DFT results

formula	space group	case	method	result	experiment
FeNiB	Ima2, orthorhombic	+2.4% uniaxial strain along [010]	DFT-PBEsol	distance from Fe to its farthest first-shell neighbor 2.709 Å; mean transverse strain ε_trans -0.709 %	-
MgZn2O3	I-4m2, tetragonal	+2.4% biaxial strain in the (001) plane, other dimensions held	vdW-DF-C09	computed E_g^dir 1.399 eV	MgZn2O3 (alloy, P63mc): band gap = 3.99 eV (film, optical transmission)